DFT results

PbHfO3(11-20) surface (space group R-3), 11.0 Å film | HISS | theoretical minimum direct band gap 5.012 eV [experimental value: bulk PbHfO3 (perovskite, Pbam): band gap 3.4 eV (optical measurement)]
MgPbSSe (space group P-6m2) | GW (G0W0 from PBEsol) | theoretical minimum direct band gap 1.345 eV
SnS (space group P2_12_12_1) | DFT-r2SCAN | theoretical minimum direct band gap 1.705 eV [experimental value: SnS (orthorhombic, Pnma): smallest direct gap 1.3 eV (bulk)]
In2SeS (space group Pmn21), (110) surface, 7.6 Å film | mBEEF | theoretical minimum direct band gap 1.165 eV
LaZnPO(100) surface (space group P4/nmm), 8.0 Å film | N12-SX | theoretical minimum direct band gap 2.126 eV [experimental value: bulk LaZnPO (P4/nmm): band gap 1.5 eV (approximate)]
TlO4Br(001) surface (space group Pnma), 11.4 Å film | DFT-HSE06 | theoretical minimum direct band gap 4.912 eV
RbKAg2Te2 (space group P-3m1) | HSE12s | theoretical minimum direct band gap 1.379 eV | hole effective mass m_h* harmonically averaged over directions 0.220 m_0
Cs2Te3(110) surface (space group Cmc2_1), 6.9 Å film | DFT-r2SCAN | theoretical minimum direct band gap 1.381 eV